Simulation summary

Task: estimate the r2SCAN meta-GGA result for RbLiMoO4 [R3c].
Answer: volume 18.8 Å³ per atom

Q: What does r2SCAN+U give for Cd3FeO5 [P1]?
A: The volume is 13.7 Å³ per atom.

Task: estimate the r2SCAN+rVV10 result for In3SbSeS2 [Pmm2].
Answer: volume 30.4 Å³ per atom

Task: estimate the DFT (PBE) result for AgCl3 [R-3c].
Answer: volume 26.0 Å³ per atom

Q: What does HSE06 hybrid DFT give for ZnGeP2 [Pmc21]?
A: The volume is 20.1 Å³ per atom.
As measured, ZnGeP2 (I-42d) has a volume of 20.05 Å³/atom (diffraction).

Task: estimate the r2SCAN+U result for CoPa2O6 [P-3m1].
Answer: volume 12.4 Å³ per atom

Task: estimate the r2SCAN+U result for Ca4Hg3Fe2O10 [R-3m].
Answer: volume 15.3 Å³ per atom

Q: What does DFT (PBE) give for AgVO3 [C2]?
A: The volume is 26.7 Å³ per atom.
In the lab, AgVO3 (C2/c) shows a volume of 14.08 Å³/atom (diffraction).